Calculated properties

When ordered Sn0.25Ge0.75 in P3m1 (+2.4% strain along the [0001] axis, no transverse cell relaxation) is calculated with HSEsol (remark: doubtful: the step to a band edge, which was taken from another method's bands, may not hold here), the calculated band gap is 0.00 eV.

We ran GW (G₀W₀@PBE) on galena (lead sulphide) ([001] axis strained uniaxially by -1.5%) and found that its calculated band gap is 0.56 eV. In the lab, unstrained PbS (Fm-3m) shows a band gap of 0.41 eV (powder, diffuse reflectance).

When Sn3CGe2 in I-4m2 (under biaxial strain of +2.25% in the (001) plane) is calculated with PBEsol+D3, the density of states within about 0.2 eV of the Fermi level is 0.193 states/eV per atom.

When CsCl-type ErMg is calculated with r²SCAN, the density of states within about 0.2 eV of the Fermi level is 2.070 states/eV per atom, the mean Fermi velocity is 1.885 10⁵ m/s, the spin polarisation near the Fermi level is -46.94 % and the largest spin moment on one atom is 2.778 μB.